Calculated properties

r²SCAN+rVV10 run on O2Rh (space group I4/m, no. 87) finished: enthalpy of formation = -0.9 eV atom⁻¹; vs observed: O2Rh (P42/mnm): formation enthalpy -245 kJ/mol (extrapolated from measurements at 850 to 1,050 K, at 298 K, from a solid-state electrochemical cell's emf)
r²SCAN+rVV10 run on CuSnZn (space group F-43m, no. 216) finished: enthalpy of formation = 0.0 eV atom⁻¹
PBEsol run on HfTi3W2Al2 (space group Pn-3m) finished: enthalpy of formation = -0.2 eV atom⁻¹
r²SCAN run on Sn4Tl (space group P-3m1, no. 164) finished: enthalpy of formation = 0.1 eV atom⁻¹
r²SCAN run on Ba2GaNaSe4 (space group Pnma, no. 62) finished: enthalpy of formation = -1.7 eV atom⁻¹
r²SCAN+U run on BaCr2O4 (space group Pmmn, no. 59) finished: enthalpy of formation = -2.6 eV atom⁻¹
r²SCANh run on LuO6Sb3 (space group R-3, no. 148) finished: enthalpy of formation = -1.9 eV atom⁻¹
r²SCAN run on PdSnTm (space group Pnma, no. 62) finished: enthalpy of formation = -1.0 eV atom⁻¹
r²SCAN run on As12BaCs11YZr5 (space group P1, no. 1) finished: enthalpy of formation = -0.9 eV atom⁻¹
r²SCANh run on As6GeMg2SSi2Zn2 (space group P1, no. 1) finished: enthalpy of formation = -0.5 eV atom⁻¹
r²SCAN+rVV10 run on Au3P6Si3Sn2 (space group I-43m, no. 217) finished: enthalpy of formation = -0.2 eV atom⁻¹
r²SCAN run on MgOSb2 (space group Pmna, no. 53) finished: enthalpy of formation = -1.3 eV atom⁻¹
HSE06 run on Ba2Ta2O7 (space group Cmcm) finished: enthalpy of formation = -3.1 eV atom⁻¹
r²SCAN+rVV10 run on CoF6K2Na (space group Fm-3m, no. 225) finished: enthalpy of formation = -2.8 eV atom⁻¹
r²SCAN run on AlGe2O12Sn2Ta (space group Cmm2, no. 35) finished: enthalpy of formation = -2.2 eV atom⁻¹
r²SCAN+rVV10 run on AgBS2 (space group I-42d, no. 122) finished: enthalpy of formation = -0.3 eV atom⁻¹
r²SCAN run on LiSrCuSiS4 (space group Pc) finished: enthalpy of formation = -1.3 eV atom⁻¹
r²SCAN run on MgNb2Ru4Sn (space group R-3m, no. 166) finished: enthalpy of formation = -0.4 eV atom⁻¹
r²SCAN+rVV10 run on BaTe4Y3 (space group R-3m, no. 166) finished: enthalpy of formation = -1.7 eV atom⁻¹
SCAN run on AlHfNbO6 (space group P42nm, no. 102) finished: enthalpy of formation = -3.3 eV atom⁻¹
r²SCAN+U run on Cs5NiO2(O2)2 (space group P-1) finished: enthalpy of formation = -1.2 eV atom⁻¹
r²SCAN+U run on MnO3Pt (space group R-3, no. 148) finished: enthalpy of formation = -1.3 eV atom⁻¹
r²SCAN+rVV10 run on As2MgZn2 (space group P-3m1, no. 164) finished: enthalpy of formation = -0.4 eV atom⁻¹
r²SCAN run on O4PtSn (space group C2/m, no. 12) finished: enthalpy of formation = -1.2 eV atom⁻¹